crystal; space group; functional; atomic volume [Å^3/atom]; measured
Sn; Pm-3m; GGA-PBE; 30; Sn (I41/amd): volume 27.06 Å³/atom (298 K, diffraction)